Simulation summary

DFT (r2SCAN) run on C2GaGeTa4 in P-6m2, #187 finished: density of states within about 0.2 eV of the Fermi level = 0.350 states/eV per atom
OFR2 run on Cu4Ti3 in I4/mmm, #139, biaxial ε∥ = +1.2%, (001) plane finished: density of states within about 0.2 eV of the Fermi level = 0.427 states/eV per atom, spin polarisation near the Fermi level = -5.58 %, largest spin moment on one atom = 0.351 μB [expt.: unstrained Cu4Ti3 (I4/mmm): ordered moment 0.17 μB (single crystal, for Ti, 5 K, single-crystal neutron diffraction)]
hybrid DFT (HSE06) run on C3P2Ta5 in R-3m, #166, -1.5% uniaxial deformation along [0001] finished: density of states within about 0.2 eV of the Fermi level = 0.211 states/eV per atom
DFT (r2SCAN) run on ordered Hf0.75Zr0.25Fe in P4/mmm, #123, strained +2.25% in shear between [110] and [001] finished: density of states within about 0.2 eV of the Fermi level = 0.254 states/eV per atom, energy relative to the unstrained cell = 1.913 meV/atom, shear stress = 1.782 GPa
hybrid DFT (HSE06) run on Al2CrMn in P4/mmm, #123 finished: density of states within about 0.2 eV of the Fermi level = 0.337 states/eV per atom, spin polarisation near the Fermi level = 13.36 %, largest spin moment on one atom = 3.903 μB
BEEF-vdW run on As2BaMnO2SrZn2 in I4mm, #107, +1% biaxial strain in (001), no Poisson relaxation (remark: doubtful: the average over energy may be far from the value at the Fermi level itself, and can even change the other way) finished: density of states within about 0.2 eV of the Fermi level = 0.150 states/eV per atom, spin polarisation near the Fermi level = -39.21 %
WC run on TaRu in P4/mmm, at 12 GPa finished: density of states within about 0.2 eV of the Fermi level = 0.973 states/eV per atom, mean Fermi velocity = 5.097 10⁵ m/s
DFT (r2SCAN) run on Ag2AlBaMg in I-4m2, #119, -1% uniaxial deformation along [110] finished: density of states within about 0.2 eV of the Fermi level = 0.531 states/eV per atom, energy relative to the unstrained cell = 0.208 meV/atom, uniaxial stress, positive in tension = -0.318 GPa